GdFeSb3 (Pbcm): calculated and measured properties

### Volume
| source | value | notes |
|---|---|---|
| DFT (r2SCAN) | 24.06 Å³/atom | calculated |
| expt. | 23.07 Å³/atom | 298 K, diffraction |